Computed values

r2SCAN run on neptunium diarsenide (NpAs2) in P4/nmm finished: total magnetic moment per atom = 1.0 μB per atom
PBEsol run on RuCa4O6 in R-3c finished: total magnetic moment per atom = 0.2 μB per atom
HSEsol run on M-type GdTaO4 in C2/c, (110) surface, 9.6 Å film finished: total magnetic moment per atom = 1.2 μB per atom
HSE06 run on Ni2PdPt2Fe5 in P4/mmm, (110) surface plane, thickness t = 5.6 Å finished: total magnetic moment per atom = 1.9 μB per atom
PBEsol run on VMoW2O8 in Cmm2, (010) surface plane, thickness t = 3.4 Å finished: total magnetic moment per atom = 0.1 μB per atom
HSE06 run on Pd3Fe8Mn in Pmmm finished: total magnetic moment per atom = 2.5 μB per atom
HSE06 run on Ni5Pt2 in C2/m, (001) surface plane, thickness t = 11.3 Å (remark: doubtful: the cells may be in different spin or electronic states, so their differences needn't come from the stated change) finished: total magnetic moment per atom = 0.8 μB per atom
SOGGA11 run on CuCoPd2O4 in P2/m finished: total magnetic moment per atom = 0.1 μB per atom
r2SCAN run on AlCoFe4 in P4/mmm, (110) surface plane, thickness t = 7.9 Å finished: total magnetic moment per atom = 2.1 μB per atom
HISS run on Mn2Al3Ga3 in C222 finished: total magnetic moment per atom = 0.9 μB per atom
PBEsol run on Ir7Co3Fe2 in Cmmm finished: total magnetic moment per atom = 0.6 μB per atom
PBEsol run on W4Fe6V6Zr7Hf in R3m finished: total magnetic moment per atom = 0.2 μB per atom
HSE06 run on CsCl-type RhSm finished: total magnetic moment per atom = 2.9 μB per atom
r2SCAN run on Pt3Co in Pmmm finished: total magnetic moment per atom = 0.8 μB per atom; vs experimental value: Co0.25Pt0.75 (Pm-3m): saturation moment per atom 0.61 μB
HSE06 run on ZnEuSbF in P4/nmm, (100) surface plane, thickness t = 8.5 Å finished: total magnetic moment per atom = 1.8 μB per atom
r2SCAN run on Ag3MnS4 in I-42m, (100) surface plane, thickness t = 8.4 Å finished: total magnetic moment per atom = 0.3 μB per atom